DFT results

Crystal & Symmetry & Case & Method & Remark & Result & expt. \\
\hline
Nb2CoPt & P4/mmm, no. 123 & neutral vacant Co site (Vac_Co), supercell size: 32 atoms, reference: pure elements & TM & doubtful: it includes the strain energy of another functional's geometry & defect formation energy 2.50 eV & - \\
TaO(110) & Pm-3m, no. 221 & 6.9 Å slab & DFT (r2SCAN) & - & surface energy 2.98 J/m² & - \\
Hf2SeTe3 & Pm, no. 6 & 2D sheet, 2L & HSE06+D3(BJ) & doubtful & calculated band gap 0.27 eV & - \\
BaSi2 & P4332 & (001) surface, 8.3 Å film & DFT (LDA) & - & work function 3.37 eV & - \\
ZrTi3N2 & Amm2 & - & DFT (PBEsol) & - & volume 13.0 Å³ per atom & - \\
MoSi & P4/nmm, no. 129 & neutral vacant Si site (Vac_Si), 32-atom cell, Mo-rich growth conditions & hybrid DFT (HSE06) & doubtful: it includes the strain energy of another functional's geometry & defect formation energy 2.55 eV & - \\
MgV2O4 & I41/amd & - & hybrid DFT (HSE06) & not the ground state & density of states within about 0.4 eV of the Fermi level 0.015 states/eV per atom; largest spin moment on one atom 1.677 μB & ordered moment = 0.7 μB (for V, neutron diffraction) \\
CaNiGa2(110) & Cmcm, no. 63 & 11.2 Å slab & r²SCAN+SOC & - & calculated band gap 0.00 eV & - \\
Pd3In(311) & Pm-3m, no. 221 & 7.2 Å slab & HISS & doubtful: it includes the strain energy of another functional's geometry & surface energy 1.37 J/m² & - \\
AlGaTe5 & I-4 & - & hybrid DFT (HSE06) & - & calculated band gap 1.86 eV & - \\
ZrCo4Au & F-43m & neutral Co-on-Au antisite, 24-atom cell, from the pure elements & PET-OMat-S (machine-learned potential) & - & defect formation energy 0.71 eV & - \\
Si11C & P-4m2 & - & optB86b-vdW & - & density of states within about 0.4 eV of the Fermi level 0.060 states/eV per atom & - \\
RhTeBr & P3m1 & - & LDA+SOC & - & volume 23.5 Å³ per atom & - \\
Mg2Au & Pnma & - & EV93 & - & density of states within about 0.4 eV of the Fermi level 0.327 states/eV per atom & - \\
MgLa2IrO6 & - & (010) film, about 8 Å thick & DFT (r2SCAN) & - & electron affinity 4.51 eV & - \\
NiAs-type IrSn & - & - & DFT (LDA) & - & density of states within about 0.4 eV of the Fermi level 0.422 states/eV per atom & - \\
Ti4MnIr & - & (110)-oriented slab, thickness ≈ 8 Å, Cu substituted for the outermost Ir & HISS & - & density of states within about 0.2 eV of the Fermi level 0.514 states/eV per atom & - \\
SrTa2O6(010) & C2/m, no. 12 & 5.8 Å slab & hybrid DFT (HSE06) & - & calculated smallest direct gap 5.617 eV & bulk SrTa2O6 (orthorhombic, Pnma): band gap = 4.4 eV \\
TaB2(100) & I41/amd, no. 141 & 9.5 Å slab & DFT (r2SCAN) & - & surface energy 2.50 J/m² & - \\
V6MnIn & Pm-3, no. 200 & neutral vacant In site (Va_In), supercell size: 32 atoms, reference: pure elements & hybrid DFT (HSE06) & doubtful: it includes the strain energy of another functional's geometry & defect formation energy 3.24 eV & - \\
Hf2Co3Si4(001) & P21/c, no. 14 & 9.6 Å slab & DFT (PBEsol) & - & density of states within about 0.2 eV of the Fermi level 0.670 states/eV per atom & - \\
SnSi4 & C2/m & - & DFT (r2SCAN) & - & calculated widest gap near the Fermi level 0.426 eV; calculated gap between filled and empty levels 0.426 eV & - \\
BaAuSn & Imm2, no. 44 & - & PET-OMat-S (machine-learned potential) & - & shear modulus (Hill average) 22.31 GPa; Young's modulus (Hill average) 56.71 GPa; Poisson's ratio (Hill average) 0.271; longitudinal speed of sound in a polycrystal 2.922 km/s; transverse speed of sound in a polycrystal 1.638 km/s; elastic Debye temperature 174.4 K & - \\
Hg3Zn5S7Se & P3m1, no. 156 & neutral vacant Zn site (Vac_Zn) (site 5 of 5), supercell size: 48 atoms, reference: pure elements & DFT (PBEsol) & - & defect formation energy 3.58 eV & - \\
Sr2In2Al & C2/m & - & r²SCAN+rVV10 & - & volume 30.4 Å³ per atom & - \\
CoNi3Cu2 & P4mm & (110) surface, 3.5 Å film & hybrid DFT (HSE06) & doubtful: the cells may be in different spin or electronic states, so their differences needn't come from the stated change & work function 4.53 eV & - \\
EuHgPb(10-10) & P63mc, no. 186 & 17.2 Å slab & DFT (PBEsol) & - & largest spin moment on one atom 6.934 μB & - \\
ZnInNO(010) & Pmc21, no. 26 & 17.4 Å slab & DFT (r2SCAN) & - & calculated smallest direct gap 0.466 eV & - \\
ErCo2Si2 & I4/mmm & Al substituting for Si, 25% Al & DFT (r2SCAN) & doubtful: the cell isn't fully relaxed & density of states within about 0.4 eV of the Fermi level 0.616 states/eV per atom; spin polarisation near the Fermi level -28.23 %; net spin moment of the cell 5.77 μB; largest spin moment on one atom 2.931 μB & - \\
Rb2MgCdF6(110) & Fm-3m, no. 225 & 6.0 Å slab & HSE12s & - & ionization potential 8.75 eV & - \\
Fe3B2 & P4/mbm, no. 127 & - & PET-OMat-S (machine-learned potential) & - & bulk modulus 220 GPa & - \\
Ti4Nb3C3N4 & I4mm, no. 107 & P incorporated on the N sublattice (P_N) (next to 1 Nb and 5 Ti), doped with 25% phosphorus & DFT (r2SCAN) & doubtful: the average over energy may be far from the value at the Fermi level itself, and can even change the other way & density of states within about 0.4 eV of the Fermi level 0.400 states/eV per atom & - \\